Simulation summary

NaCaSb (P6_3/mmc)
functional: r2SCAN+rVV10
formation energy per atom: -0.94 eV atom⁻¹

V5MoGe2B (Amm2)
functional: r²SCAN
density: 7.17 g cm⁻³
decomposition energy (negative if stable): 95 meV atom⁻¹
cohesive energy per atom: 5.19 eV atom⁻¹
Fermi-level density of states: 0.74 per eV per atom

Pb3Tm4O9 (R3)
functional: r²SCAN
formation energy per atom: -2.81 eV atom⁻¹

NbNiB (P-62m)
functional: r²SCAN
formation energy per atom: -0.52 eV atom⁻¹

CsAu3S2 (Cmcm)
functional: HSE
computed bandgap: 2.89 eV

SmCuS2 (P2_1/c)
functional: r²SCAN
formation energy per atom: -1.62 eV atom⁻¹

LiCaPO4 (P31c)
functional: r2SCAN0
mean atomic volume: 11.4 Å3/atom
observed: volume = 11.63 Å³/atom (diffraction)

BaZn(CN)4 (P2/c)
functional: r²SCAN
formation energy per atom: -0.15 eV atom⁻¹

CsLuO2 (R-3m)
functional: G0W0@r2SCAN
computed Eg,dir − Eg (G0W0, no excitonic effects): 0.35 eV

MnFe2N (I4/mmm), transition: Curie
functional: PBE force theorem, mean field
TC (MFA, magnetic force theorem): 1675 K

Mn3Ni8BeAl4 (P4/mmm)
functional: r²SCAN
magnetization M: 0.91 μB per atom

Pb2ZnOsO6 (C2/m)
functional: r²SCAN
highest magnetic moment on any atom: 0.95 μ_B
saturation magnetic polarisation Js: 0.19 T
absolute DOS spin polarization at EF: 100 %
ferromagnetic stabilization energy relative to the lowest competing magnetic order: 27 meV per magnetic atom

Li2V5O12 (P1)
functional: r2SCAN+U
highest magnetic moment on any atom: 0.77 μ_B
saturation magnetic polarisation Js: 0.00 T
ferromagnetic stabilization energy relative to the lowest competing magnetic order: -1 meV per magnetic atom

Os3As4Te2 (Pnnm)
functional: r2SCAN+rVV10
density: 10.99 g cm⁻³
decomposition energy (negative if stable): 85 meV atom⁻¹
cohesive energy per atom: 4.98 eV atom⁻¹

Cs2Sc2Sn3O10 (C2/m), NM calculation
functional: r²SCAN
K0: 104 GPa

Ca5Au3 (I4/mcm)
functional: r²SCAN
magnetization M: 0.00 μB per atom

VW2Be3 (P6_3/mmc)
functional: r²SCAN
mean atomic volume: 11.6 Å3/atom

Zr2PdAu3Zn2 (P-4m2)
functional: GGA-PBE
K0: 133 GPa

Cs2Hg3Te4 (Pbcn)
functional: HSE
computed bandgap: 1.86 eV

Sc2MgAl (Fm-3m)
functional: r²SCAN
mean atomic volume: 20.8 Å3/atom

NiCoO3 (R-3)
functional: r2SCAN+rVV10
highest magnetic moment on any atom: 1.15 μ_B
saturation magnetic polarisation Js: 0.27 T
absolute DOS spin polarization at EF: 100 %
ferromagnetic stabilization energy relative to the lowest competing magnetic order: 55 meV per magnetic atom

BiHgS2Cl (Pnma)
functional: r2SCAN+D3
mean atomic volume: 24.0 Å3/atom

NiCl2 (Pnnm)
functional: r2SCAN+U+rVV10
formation energy per atom: -0.98 eV atom⁻¹
observed: NiCl2 (CdCl2 type, R-3m): formation enthalpy = -305.5 kJ/mol

TiOF2 (P3_121)
functional: GGA-PBEsol
mean atomic volume: 13.8 Å3/atom

ReCo3P2 (Pmn21)
functional: r²SCAN
mean atomic volume: 11.2 Å3/atom

Rb2TcBr6 (Fm-3m)
functional: r2SCAN+rVV10
highest magnetic moment on any atom: 2.20 μ_B
saturation magnetic polarisation Js: 0.00 T
ferromagnetic stabilization energy relative to the lowest competing magnetic order: -13 meV per magnetic atom

K3W2Cl9 (R3)
functional: r2SCAN+U
density: 3.45 g cm⁻³

Ba3La2Al2O7(O2)2 (I4mm)
functional: r²SCAN
mean atomic volume: 14.2 Å3/atom

CaO2 (P6_3/mmc)
functional: optB86b-vdW
magnetization M: 0.00 μB per atom

ZnO (P42/mnm)
functional: r²SCAN
magnetization M: 0.00 μB per atom
observed: ZnO (P63mc): saturation moment per atom = 0.0045 μB (298 K, defect-induced, 480 nm sputtered oxygen-tuned film; thicker films diamagnetic, SQUID magnetometry)

ordered CsSr0.5Ca0.5Bi (P2_1/m)
functional: r²SCAN
mean atomic volume: 44.2 Å3/atom

La2PtAuZn2 (Pmc21)
functional: GGA-PBE
mean atomic volume: 22.4 Å3/atom